In experiments on Lu2Si2O7 (C2/m) at ambient pressure, the volume is 12.51 Å³/atom (293 K, diffraction). When Lu2Si2O7 in C2/m (at 16 GPa) is calculated with r2SCAN-L, the volume is 11.4 Å³/atom.

When Ba<sub>3</sub>Sr<sub>3</sub>Te<sub>2</sub>Se<sub>4</sub> in No. 5 is calculated with DFT-r2SCAN (remark: doubtful), the electron effective mass is 0.40 m_e.